Computed values

rock-salt SiC [Fm-3m] was studied in GGA-PBE, where its mean density of states in a window of roughly ±0.2 eV centred on EF equals 0.154 states/eV per atom, its average band velocity magnitude at EF equals 4.938 10⁵ m/s and its ΔE (vs. R3m phase) equals 743.4 meV per atom. Within r2SCAN+rVV10, Ta3Ru2Rh2Co5 [Pmm2, no. 25] ((001) biaxial strain, ε∥ = +3%, ε⊥ = 0) is found to have a calculated bandgap energy of 0.00 eV. Within GGA-PBEsol, delafossite CuRhO2 ((0001) in-plane biaxial strain of +1.5%) is found to have an out-of-plane strain normal to (0001) of -1.196 %. Within MACE-MPA-0 (machine-learned potential), Li2Ca2Mg2O5 [P-3m1, no. 164] is found to have a lowest zone-centre optic mode frequency (negative when imaginary) of 120.4 cm-1. cubic cesium lead tribromide (under an applied pressure of 2 GPa) was studied in GGA-PBE, where its bulk modulus K equals 27 GPa. Experiment gives CsPbBr3 (Pnma) at ambient pressure a bulk modulus of 15.5 GPa. RuPtPdNi [Pmmm, no. 47] (sheared by +4.5% between the [001] and [010] axes) was studied in GGA-PBEsol (remark: doubtful), where its average band velocity magnitude at EF equals 2.945 10⁵ m/s. Within GGA-PBEsol, Ti2NbMo3 [Cmmm, no. 65] ((001) in-plane biaxial strain of -1.2%) is found to have a mean density of states in a window of roughly ±0.2 eV centred on EF of 1.115 states/eV per atom, an energy difference ΔE with respect to the unstrained lattice of 4.400 meV per atom and an average in-plane stress (σxx + σyy)/2 (tensile > 0) of -3.436 GPa. MgCrPBr [Pmm2, no. 25] (sheared by +1.5% between the [010] and [001] axes) was studied in revPBE, where its mean density of states in a window of roughly ±0.2 eV centred on EF equals 0.404 states/eV per atom, its average band velocity magnitude at EF equals 2.768 10⁵ m/s, its spin polarization near EF equals 100 % and its largest single-site spin moment (m_max) equals 3.334 μ_B. Hf5SiN8 [I-4, no. 82] (under an applied pressure of 2 GPa) was studied in GGA-PBE, where its a-axis lattice constant equals 7.397 Å, its unit-cell parameter c equals 6.612 Å, its calculated density equals 9.480 g/cc, its average nearest-neighbor distance ⟨dNN⟩ equals 1.930 Å, its shortest center-to-vertex distance in the N coordination polyhedron equals 1.790 Å and its maximum first-shell bond length around nitrogen equals 2.147 Å. MgZnSnO4 [Imma] (+0.8% biaxial strain in the (001) plane) was studied in GGA-PBEsol, where its energy difference ΔE with respect to the unstrained lattice equals 0.571 meV per atom and its average in-plane stress (σxx + σyy)/2 (tensile > 0) equals 1.128 GPa. Within GGA-PBEsol, GaAlO3 [R32, no. 155] is found to have an average volume per atom of 9.2 Å³ per atom. Zn7S5Se2 [R3m] was studied in GGA-PBEsol, where its ΔHf equals -0.76 eV/atom. Within SevenNet-0 (machine-learned potential), BaNi2GeAs [C2/m, no. 12] (+2% [010] uniaxial strain) is found to have an average volume per atom of 20.4 Å³ per atom. FeSi-type RuSi [P213] (+3% uniaxial strain along [111], other dimensions held) was studied in PET-OMat-S (machine-learned potential) (remark: without LO-TO splitting), where its maximum zone-center phonon frequency (no LO-TO splitting) equals 425 cm-1. TiO2 (titania) [Fd-3m, no. 227] (-2.4% strain along the [001] axis, no transverse cell relaxation) was studied in TPSS, where its calculated bandgap energy equals 3.56 eV. Experiment gives unstrained TiO2 (phase not stated) a band gap of 3.0 eV (bulk). ScAlSb2 [P4/mmm, no. 123] was studied in SevenNet-l3i5 (machine-learned potential) (remark: without LO-TO splitting), where its maximum zone-center phonon frequency (no LO-TO splitting) equals 202 cm-1. Ba2FeNbO6 (BFN) [P4/mmm, no. 123] ((001) in-plane biaxial strain of +0.8%) was studied in GGA-PBEsol, where its a-axis lattice constant equals 4.026 Å, its unit-cell parameter c equals 8.198 Å, its calculated density equals 6.489 g/cc, its average nearest-neighbor distance ⟨dNN⟩ equals 2.145 Å, its shortest center-to-vertex distance in the O coordination polyhedron equals 1.955 Å and its maximum first-shell bond length around oxygen equals 2.144 Å. Within LAK, Ta3Ti2C5 [I4/mmm, no. 139] is found to have a mean density of states in a window of roughly ±0.2 eV centred on EF of 0.280 states/eV per atom. Within MACE-MPA-0+D3(BJ) (machine-learned potential), CaSO4 [F-43m] (+0.5% uniaxial strain along [001]) is found to have an average volume per atom of 25.4 Å³ per atom. Measurements on unstrained CaSO4 (Cmcm) find a volume of 12.73 Å³/atom (diffraction). Within GGA-PBEsol, Hg2Zn5S6Te [R3m] is found to have a ΔHf of -0.53 eV/atom. GeSi11 [C2, no. 5] was studied in GFN1-xTB (tight binding), where its average volume per atom equals 22.2 Å³ per atom. Ga3AlAs4 [Pmm2] was studied in GGA-PBE, where its harmonic mean of the directional hole effective masses equals 0.086 m_0. K2S3 (dipotassium trisulfide) [Cmc21, no. 36] ((001) in-plane biaxial strain of -3%) was studied in r2SCAN+D3(BJ)-ATM, where its lowest zone-centre optic mode frequency (negative when imaginary) equals 62.47 cm-1. Within MACE-MPA-0 (machine-learned potential), MnNi3Al2 [I4/mmm, no. 139] (I4/mmm ordering, 67% unlike pairs) is found to have a ΔHf of -0.49 eV/atom.